Calculated properties

PBE predicts that hexagonal Mo1 Sn2 (space group P6$_2$22) has an energy of formation of 0.20 eV/atom.
LDA predicts that tetragonal In1 N5 Sc3 Y1 (space group I4mm) (remark: doubtful: it includes the strain energy of another functional's geometry) has an energy of formation of -1.74 eV/atom.
PBEsol gives HfZrN2 (space group Pmma) an energy of formation of -1.93 eV/atom.
TPSS gives orthorhombic Nb1 O5 Ta1 (space group Pmc2$_1$) (remark: doubtful: it includes the strain energy of another functional's geometry) an energy of formation of -2.68 eV/atom.
WC gives chalcopyrite MgSiAs$_2$ an energy of formation of -0.31 eV/atom.
LDA gives monoclinic ordered Zr$_{0.5}$Ti$_{0.5}$Cl$_4$ (space group P2) an energy of formation of -2.06 eV/atom.
PBE gives monoclinic Ge1 Si1 Ti1 (space group C2/c) an energy of formation of -0.47 eV/atom.
PET-OMat-S (machine-learned potential) gives SnPbSi4Ge6 (space group C2) an energy of formation of 0.13 eV/atom.
PBEsol predicts that trigonal Al2 As1 Ga1 Sr1 (space group P3m1) has an energy of formation of -0.39 eV/atom.
MS2 gives orthorhombic Ba1 N2 Si1 (space group Cmce) (remark: doubtful: it includes the strain energy of another functional's geometry) an energy of formation of -1.23 eV/atom.
MACE-MPA-0 (machine-learned potential) gives a sheet of As4S3Se3 an energy of formation of -0.10 eV/atom.
LDA predicts that orthorhombic Ba1 Hf1 O6 Sr1 Zr1 (space group Pmmm) has an energy of formation of -3.73 eV/atom.
PBE gives NbSSe (space group Cm) (remark: doubtful: it includes the strain energy of another functional's geometry) an energy of formation of -0.93 eV/atom.
PBEsol predicts that cubic Ga1 Hg1 (space group P2$_1$3) (remark: doubtful: it includes the strain energy of another functional's geometry) has an energy of formation of 0.08 eV/atom.
PET-OMAD-S+D3(BJ) (machine-learned potential) gives monoclinic ordered SnS$_{1.25}$Se$_{0.75}$ (space group Pm) an energy of formation of -0.50 eV/atom.
PBE+D3(BJ) gives rhombohedral Bi1 Sb1 Te3 (space group R3m) an energy of formation of -0.18 eV/atom.
LDA gives PtSn4 (space group Ccce) an energy of formation of -0.33 eV/atom.
r2SCAN gives trigonal Hf1 O9 Sr3 Ti2 (space group P$\bar{3}$m1) (remark: doubtful: it includes the strain energy of another functional's geometry) an energy of formation of -3.55 eV/atom.
PBE gives tetragonal Hf1 Se4 Si4 Zr3 (space group I4mm) (remark: doubtful: it includes the strain energy of another functional's geometry) an energy of formation of -1.08 eV/atom.
PET-MAD-S 1.6 (machine-learned potential) gives Zr4GeC3 (space group P-43m) an energy of formation of -0.24 eV/atom.
RPBE gives rutile-type RhO$_2$ an energy of formation of -0.70 eV/atom. Experimentally, it has a formation enthalpy of -245 kJ/mol (extrapolated from measurements at 850 to 1,050 K, at 298 K, from a solid-state electrochemical cell's emf).
PBE predicts that orthorhombic ordered Ta$_{0.25}$Nb$_{0.75}$Ru (space group Cmmm) has an energy of formation of -0.29 eV/atom.
PBE+D3 gives cubic ordered Na$_{1.75}$Li$_{0.25}$Se (space group P$\bar{4}$3m) (remark: doubtful: it includes the strain energy of another functional's geometry) an energy of formation of -1.10 eV/atom.
PBEsol gives rhombohedral ordered Ga$_{1.5}$Al$_{0.5}$O$_3$ (space group R3) an energy of formation of -2.25 eV/atom.